crystal, space group, case, method, remark, result, experiment
β-Si3N4, P63/m, "(0001) surface, 7.3 Å film", HSEsol, -, calculated bandgap energy 3.18 eV, bulk Si3N4 (amorphous): band gap 5.0 eV (stoichiometric)
Ga₈S₃Se₅, "P3m1, no. 156", -, MACE-MPA-0+D3(BJ) (machine-learned potential), -, compression modulus 36 GPa, -
CaCoMnP₂, "I-4m2, no. 119", -, DFT (PBEsol), -, N(E) within ~0.2 eV of E_F 0.433 states/eV per atom, -
Al₂Ga₄N₅P, "P3m1, no. 156", -, DFT (LDA), -, N(E) within ~0.4 eV of E_F 0.050 states/eV per atom, -
N₃NbZr₂, "P-3m1, no. 164", "S-on-N substitution (next to 6 Zr), 1 in 12", DFT (PBE), -, a-axis length 3.252 Å; c 7.937 Å; average of the 6 shortest interatomic distances from the doping site 2.499 Å; ΔV/V (per-atom volumes) 4.004 %, -
NaCl-type sodium hydride, -, "neutral missing H atom, 32-atom cell", HSE06@PBE, -, calculated largest spacing between adjacent energy levels near the Fermi level 2.449 eV; calculated gap between the highest occupied and lowest unoccupied levels 0.876 eV; total spin magnetic moment of the cell 1 Bohr magnetons; largest on-site spin moment 0.020 Bohr magnetons, -
GeSiN2O, Cm, -, HSEsol, -, calculated minimum direct band gap 5.515 eV, -
AlN₃ScY(11-20) surface, "P3m1, no. 156", 9.5 Å film, DFT (LDA), -, CBM depth below vacuum 2.61 eV, -
CHfN₂Ti₂, "P-3m1, no. 164", -, DFT (r2SCAN), -, a-axis length 3.116 Å; c 7.512 Å; crystallographic density D_x 8.264 g/cm³; average nearest-neighbor distance 2.167 Å; minimum interatomic distance 2.141 Å, -
rock-salt indium nitride(110) surface, "Fm-3m, no. 225", 11.5 Å film, DFT (PBE), -, γ_surf 1.47 J/m², -
GeS₃Sn, "P2₁/c, no. 14", -, rVV10, -, volume 25.2 Å³ per atom, volume 24.47 Å³/atom (diffraction)
NiWO4, P2/c, "(001) surface, 4.9 Å film", PBEsol+U, not the ground state, magnetic moment per atom 0.33 Bohr magnetons per atom, -